As measured, bulk YTaO4 (C2/c) has an optical gap of 5.0 eV (single crystal, absorption edge from Tauc plots of polarized transmittance).
Q: What does sX-LDA give for the (110) surface of YTaO4 in I41md (7.3 Å film)?
A: The calculated min. direct gap is 4.889 eV.

Task: estimate the GGA-PBEsol result for a (100)-oriented tetragonal SrTe2 surface in I4/mcm (10.4 Å thick layer).
Answer: calculated min. direct gap 1.176 eV

Q: What does HSE give for a (110)-oriented full-Heusler Sr2AuBi surface (13.9 Å thick layer)?
A: The calculated min. direct gap is 0.376 eV.

Task: estimate the HISS result for a (010)-oriented orthorhombic MgHg2S3 surface in Imm2 (18.4 Å thick layer).
Answer: calculated min. direct gap 2.216 eV

Q: What does HSE give for a (001)-oriented orthorhombic Rb2CdO2 surface in Pbcn (12.6 Å thick layer)?
A: The calculated min. direct gap is 2.372 eV.

Task: estimate the SG4 result for a (100)-oriented tetragonal SrCaCr2O8 surface in I-4m2 (7.4 Å thick layer).
Answer: calculated min. direct gap 2.819 eV

Q: What does r²SCAN give for Mo2S2SeTe in Cm?
A: The calculated min. direct gap is 1.393 eV.

Q: What does r²SCAN give for a (110)-oriented tetragonal MgZrNi2Bi2 surface in I-42d (10.9 Å thick layer) (remark: doubtful: the gap is so narrow that the bands may be crossed or inverted)?
A: The calculated min. direct gap is 0.034 eV.

In experiments on Al0.2Ga0.8As (alloy, F-43m), the band gap is 1.76 eV (film, low temperature, -400 mV bias, photocurrent onset).
Q: What does r²SCAN give for Ga4AlAs5 in Imm2?
A: The calculated min. direct gap is 1.231 eV.

Measurements on bulk CaMoO4 (I41/a) find a band gap of 3.87 eV (powder, optical band gap).
Task: estimate the HSE result for the (001) surface of scheelite-type CaMoO4 in I41/a (8.5 Å film).
Answer: calculated min. direct gap 4.830 eV

Measurements on PbI2 (R-3m) find a band gap of 2.8 eV (film, 2 layers, scanning tunnelling spectroscopy).
Q: What does PBE0@PBE give for a sheet of 6H-PbI2 in P3m1 (3 layers)?
A: The calculated min. direct gap is 3.730 eV.

Task: estimate the r²SCAN+rVV10 result for a (110)-oriented orthorhombic BaYAgSe3 surface in Cmcm (12.1 Å thick layer).
Answer: calculated min. direct gap 1.952 eV

Task: estimate the HSE12 result for a (100)-oriented wurtzite-derived Mg2SbN3 surface in Cmc2_1 (5.1 Å thick layer).
Answer: calculated min. direct gap 2.800 eV

Q: What does HSE give for a (11-20)-oriented film of CuIrS2 (ca. 14 Å thick, in the ordered crystal's own setting, outermost Ir sites occupied by Rh)?
A: The calculated min. direct gap is 1.081 eV.

Task: estimate the r²SCAN result for a (010)-oriented monoclinic TlHfS2Cl surface in P2_1/m (12.8 Å thick layer).
Answer: calculated min. direct gap 1.605 eV

Q: What does r²SCAN give for a (001)-oriented monoclinic Ba7Sb4O surface in C2/m (9.7 Å thick layer)?
A: The calculated min. direct gap is 1.495 eV.

Task: estimate the HSEsol result for a sheet of SiTe in C2 (1 layer).
Answer: calculated min. direct gap 1.200 eV

Task: estimate the HSE result for rhombohedral Cs4RbCuSb2 in R-3m.
Answer: calculated min. direct gap 1.570 eV

Q: What does GGA-PBEsol give for a (001)-oriented α-CsReO4 surface in I4_1/amd (7.3 Å thick layer)?
A: The calculated min. direct gap is 4.477 eV.

Q: What does HISS give for orthorhombic In2PAs in Pca2_1?
A: The calculated min. direct gap is 0.280 eV.

Task: estimate the HSEsol result for the (10-10) surface of IrF3 in R-3c (5.7 Å film).
Answer: calculated min. direct gap 1.542 eV

As measured, bulk Ga0.5In0.5P (alloy, F-43m) has a band gap of 1.9 eV (298 K, direct, disordered, lattice-matched to GaAs, spectroscopic ellipsometry).
Task: estimate the HSE result for a (11-20)-oriented rhombohedral InGaP2 surface in R-3m (4.0 Å thick layer).
Answer: calculated min. direct gap 1.388 eV

Task: estimate the r²SCAN result for a (100)-oriented orthorhombic Pb5SSe2Te2 surface in Immm (8.8 Å thick layer).
Answer: calculated min. direct gap 0.912 eV

Task: estimate the HSE result for orthorhombic In2Al3Sb5 in Imm2.
Answer: calculated min. direct gap 1.303 eV

Task: estimate the rev-vdW-DF2 result for a (001)-oriented monoclinic Ba2Ag2S2Se surface in C2/m (11.9 Å thick layer).
Answer: calculated min. direct gap 1.184 eV

Q: What does HISS+SOC give for monoclinic Cd2SnO4 in C2/m?
A: The calculated min. direct gap is 2.880 eV and the directional harmonic mean hole mass ⟨1/mh*⟩⁻¹ is 1.502 m_e.

Task: estimate the HSE result for the (11-20) surface of Mg2Cd3STe4 in R3m (6.7 Å film).
Answer: calculated min. direct gap 2.637 eV

Q: What does GW (G0W0@r²SCAN) give for orthorhombic MgHg2Se3 in Imm2?
A: The calculated min. direct gap is 0.918 eV.

Q: What does HISS give for a sheet of Sn2PtS4Se2 in Cm (2 layers)?
A: The calculated min. direct gap is 2.324 eV and the directional harmonic mean hole mass ⟨1/mh*⟩⁻¹ is 0.402 m_e.

Experimentally, bulk PbSe0.5Te0.5 (alloy, Fm-3m) has a band gap of 0.3 eV (300 K, optical gap).
Task: estimate the r²SCAN result for the (110) surface of Pb2SeTe in I41/amd (8.9 Å film).
Answer: calculated min. direct gap 1.329 eV

Q: What does HSE give for Sr2MgS3 in P-3m1?
A: The calculated min. direct gap is 4.101 eV and the directional harmonic mean hole mass ⟨1/mh*⟩⁻¹ is 0.514 m_e.

Q: What does r²SCAN give for a (001)-oriented monoclinic FrGaS2 surface in C2/c (10.9 Å thick layer)?
A: The calculated min. direct gap is 3.075 eV.